Ag3NbS3Se (R3m)
functional: r2SCANh+SOC
volume: 28 Å³ per atom

HfPtSSe3 (P3m1), under 1.5 GPa pressure
functional: rVV10
volume: 23 Å³ per atom

SSe2 (C2), biaxial ε_∥ = +1.2%, (010) plane
functional: r2SCAN+D3(BJ)
energy relative to the unstrained cell: 1.353 meV/atom
mean in-plane stress, positive in tension: 0.716 GPa

MoN3Y (Pmc2_1)
functional: r2SCANh
calculated band gap: 1.9 eV

InO3Sb (Pna2_1)
functional: PBEsol0
calculated smallest direct gap: 4.486 eV

Cs2H9RbZn3 (R-3m)
functional: PBEsol
formation energy: -0.1 eV per atom

bromine pentafluoride (BrF5) (Cmc2_1), under 3 GPa pressure
functional: rVV10
remark: without LO-TO splitting
highest zone-center phonon: 627 cm⁻¹

Ge2La2OY2 (I4/mmm)
functional: HISS
remark: doubtful: the average over energy may be far from the value at the Fermi level itself, and can even change the other way
density of states within about 0.2 eV of the Fermi level: 0.740 states/eV per atom

zinc-blende beryllium oxide, biaxial ε_∥ = +3%, (001) plane
functional: PBEsol
volume: 7 Å³ per atom
experiment: unstrained BeO (P63mc): volume 6.90 Å³/atom (diffraction)

AlN4Sc2Y (P3m1), constrained to the Sc2InAlN4 lattice
functional: HSE06
calculated band gap: 3.5 eV

MgS2 (Pa-3)
functional: HSE06
calculated band gap: 3.6 eV

O2RbSc (P4/nmm)
functional: PBEsol
elastic Debye temperature: 346.8 K

ordered Zr0.5Ti0.5S2 (P-3m1), biaxial ε_∥ = -2.25%, (0001) plane
functional: HSE06+D3(BJ)
calculated smallest direct gap: 1.273 eV

K2LuGaO4 (P2/m), on the lattice of K2LuInO4
functional: HSE06
calculated band gap: 3.7 eV

Li2WOF5 (Cm)
functional: PBEsol
bulk modulus: 60 GPa

L12 NbCo3 (Pm-3m)
functional: HISS
volume: 11 Å³ per atom

CuGaHf4 (I422)
functional: r2SCAN
lowest optical phonon at the zone centre (negative if imaginary): 81.37 cm⁻¹

CSnTi3 (Pm-3m)
functional: rSCAN
volume: 15 Å³ per atom

β-tellurium trioxide
functional: TM
volume: 11 Å³ per atom
experiment: volume 11.27 Å³/atom (diffraction)

F2O3Sr2Ti (P4/nmm)
functional: PBEsol
elastic Debye temperature: 416.0 K

nickel(II) telluride (NiTe) (R-3m)
functional: HSE12s+SOC
calculated band gap: 0.0 eV

CdMg2O3 (P-3m1)
functional: PBEsol
formation energy: -2.2 eV per atom

CuRu5 (P-6m2)
functional: OFR2
density of states within about 0.2 eV of the Fermi level: 0.849 states/eV per atom

Ag5Pd (Cmmm)
functional: r2SCAN
volume: 17 Å³ per atom